Calculated properties

MnBr2 in P-3m1 by r2SCANh → spin moment of manganese 4.55 Bohr magnetons; vs experimental value: ordered moment 5 μB (trigonal, for Mn, 1.35 K)
Na2Ti2Sb2O in I4/mmm by optB88-vdW → spin moment of titanium 0.13 Bohr magnetons
bixbyite In2O3 in Ia-3 by B3LYP → high-frequency relative permittivity 4.15; vs experimental value: electronic permittivity 4.5
red bronze KMo3O9 in C2/m by rVV10 → spin moment of molybdenum 0.00 Bohr magnetons
tetragonal BaMoO4 by r²SCAN → a-axis length 5.631 Å, c lattice constant 12.815 Å; vs experimental value: a = 5.56, c = 12.76 Å (scheelite)
Ca4PrO(BO3)3 in Cm by HSE06+D3 → a-axis length 8.077 Å, b lattice parameter 15.883 Å, c lattice constant 3.585 Å, unit-cell angle β 101.36 °; vs experimental value: a = 8.135, b = 16.067, c = 3.602 Å (295 K, powder XRD, on the paper's own axes)
CaAl4O7 in C2/c by MACE-MPA-0 (a learned potential that was trained on PBE), at its own relaxed structure and not DFT's → V/N 12.8 Å^3/atom; vs experimental value: volume 12.42 Å³/atom (295 K, diffraction)
orthopyroxene-type MnGeO3 by PBE0 → V/N 12.3 Å^3/atom; vs experimental value: volume 12.20 Å³/atom (diffraction)
LaV2Al20 in Fd-3m by revPBE → V/N 17.2 Å^3/atom; vs experimental value: volume 16.99 Å³/atom (diffraction)
zinc-blende BeSe in F-43m by DFT-LDA → calculated energy gap 2.40 eV; vs experimental value: band gap 4.2 eV
Mo2S3 in P21/m by revPBE+D3 → a-axis length 5.979 Å, b lattice parameter 3.142 Å, c lattice constant 8.450 Å, unit-cell angle β 102.24 °
rock-salt BaSe by revPBE+D3 → νTO(Γ) 109 cm^-1; vs experimental value: zone-centre TO phonon 100 cm⁻¹
CoCO3 in R-3c by r2SCAN+U → C33 160 GPa, C44 54.5 GPa, C66 76.9 GPa
skutterudite IrSb3 by r²SCAN → heat of formation -0.40 eV per atom; vs experimental value: formation enthalpy -182 kJ/mol (powder, high-temperature direct synthesis calorimetry)
K2NiF4-type Sr2RuO4 by r2SCAN+D4 → spin moment of ruthenium 1.09 Bohr magnetons
zero-dimensional perovskite Cs4PbBr6 in R-3c by r²SCAN → a-axis length 13.850 Å, c lattice constant 17.458 Å; vs experimental value: a = 13.695, c = 17.303 Å (single crystal, single-crystal X-ray diffraction)
Cs2ZnSn3Se8 in P212121 by r2SCAN0 → calculated energy gap 3.18 eV; vs experimental value: band gap 2.12 eV (orthorhombic)
Heusler Co2MnSi in Fm-3m by BLYP → a-axis length 5.707 Å; vs experimental value: a = 5.659 Å (single crystal, 298 K, single-crystal X-ray diffraction)
TiRh3 in Pm-3m by vdW-DF2 → V/N 15.4 Å^3/atom; vs experimental value: volume 13.96 Å³/atom (diffraction)
orthorhombic LaFeO3 in Pnma by r2SCAN+U → spin moment of iron 3.93 Bohr magnetons; vs experimental value: ordered moment 4.6 μB (for Fe)
B19 TiPt by MS2 → V/N 15.2 Å^3/atom; vs experimental value: TiPt (Pm-3m): volume 16.26 Å³/atom (diffraction)
rock-salt CrN by vdW-DF2 (remark: the same as without the splitting, since it is a metal in vdW-DF2) → maximum phonon frequency at Γ with the non-analytical term correction 495 cm^-1
rock-salt EuTe by r2SCANh → νTO(Γ) 105 cm^-1; vs experimental value: zone-centre TO phonon 111.7 cm⁻¹ (2 K, IR measurements)
YGa2 in P6/mmm by HSEsol → V/N 20.4 Å^3/atom; vs experimental value: volume 21.10 Å³/atom (diffraction)
NaCl-type TmTe, 4f states included as valence states by GGA-PBEsol → spin moment of thulium 1.16 Bohr magnetons
C14 Laves phase TiCr2 by RPBE → magnetic moment 0.00 μB/atom
chalcopyrite CuGaSe2 in I-42d by HSEsol → calculated smallest direct band-gap energy Eg,dir 1.39 eV; vs experimental value: band gap 1.68 eV (chalcopyrite)
Nd3Ni13B2 in P6/mmm by AM05 (remark: 4f moments left out) → magnetic moment 0.06 μB/atom; vs experimental value: Nd3Ni13B2 (phase not stated): saturation moment per atom 0.381 μB (4.2 K, at 9 T)
carlinite (Tl2S) by GGA-PBE → a-axis length 12.632 Å, c lattice constant 19.324 Å; vs experimental value: a = 12.12, c = 18.175 Å (X-ray diffraction)
alpha-NiS in P63/mmc by DFT-LDA → V/N 12.4 Å^3/atom; vs experimental value: volume 13.60 Å³/atom (diffraction)
FeOCl in Pmmn by r2SCAN+D3 → spin moment of iron 3.73 Bohr magnetons
UAs2 in P4/nmm by vdW-DF2 → spin moment of uranium 2.02 Bohr magnetons; vs experimental value: ordered moment 1.6 μB (for U, 4.2 K)